HSE06 gives RuRh4 [C2/m] a mean atomic volume of 13.4 Å³/atom.
rSCAN predicts that a neutral Si-site vacancy (site 2 of 5) in Si4C [C2] (supercell size: 40 atoms) has a computed energy separation between the highest filled and lowest empty states of 0.000 eV.
r2SCAN gives Rb2TeSeS4 [P1] an orientationally averaged electronic relative permittivity εr,∞ of 6.556 and a directionally averaged long-wavelength refractive index of 2.561.
r2SCAN gives a Hg atom occupying an Al lattice site (site 1 of 2) in In5Al2Sb7 [Cm] (on 1 of 6 sublattice sites) a substitution energy E_sub of 0.91 eV.
r²SCAN+D3(BJ)-ATM gives a CaZnOS(11-20) slab [P6_3mc] (film thickness 7.5 Å) a computed smallest direct gap of 3.364 eV. Measurements on CaZnOS (P63mc) find an optical gap of 4.5 eV (the peak of the host exciton's band, not its onset, at 10 K, by luminescence excitation spectroscopy, on a powder).
SCAN+rVV10 predicts that a neutral Pt-on-Al antisite in PtAl4Si [P4/mmm] (supercell size: 24 atoms) has a N(E) within ~0.4 eV of EF of 0.295 states/eV per atom.
r2SCAN predicts that Na3Ca3Sb2Bi [P-62m] has an E_f of -0.92 eV/atom.
HSE06 predicts that a two-dimensional structure of FeGeOSe [Pca2_1] (2 ML) (remark: not the ground state; doubtful: the cells may differ in a second way, such as a distortion that only some of them made, so their differences needn't come from the stated change) has an electron affinity (EA) of 3.78 eV.
r2SCAN predicts that a Se atom occupying a P lattice site (site 3 of 4) in InAl3P2As2 [R3m] (6.25% Se-doped) has a computed maximum bandgap in the neighbourhood of the Fermi energy of 1.349 eV and a computed energy separation between the highest filled and lowest empty states of 0.000 eV.
PBEsol gives CoAl11 [P-3m1] a N(E) within ~0.4 eV of EF of 0.480 states/eV per atom, a spin polarization near EF of -8.38 % and a maximum atom-resolved spin moment of 0.580 μ_B.
r2SCAN gives a (001)-cut slab of CoNi (film thickness ca. 8 Å, Miller–Bravais indices {10-11} in the underlying hexagonal lattice) an E_vac − EF of 4.81 eV.
PBEsol gives a neutral H interstitial in Zn3Se2Te [C222] (24-atom cell, from the pure elements) a defect formation enthalpy ΔHf of 1.83 eV.